Calculated properties

Formula & Symmetry & Functional & Atomic volume [Å³/atom] & observed \\
\hline
rammelsbergite (NiAs2) & Pnnm & r2SCAN & 16 & volume 16.29 Å³/atom (diffraction) \\
BaCaNF & Pmmn, No. 59 & HSE06 & 21 & - \\
InGaS3 & R3m & r2SCAN+rVV10 & 22 & - \\
ZnAl2SnAs4 & I-42m & HSE06 & 24 & - \\
La2LuGa4AlO12 & I41/acd & r2SCAN & 12 & - \\
wurtzite-derived cadmium tin nitride & - & r2SCAN+rVV10 & 15 & - \\
NaSbS₂ (sodium metathioantimonite) & R-3m, No. 166 & r2SCAN+rVV10 & 22 & NaSbS2 (P-1): volume 23.95 Å³/atom (diffraction) \\
ordered Hf₂.₅Zr₀.₅N₂ & Pmmm, No. 47 & r2SCAN & 14 & - \\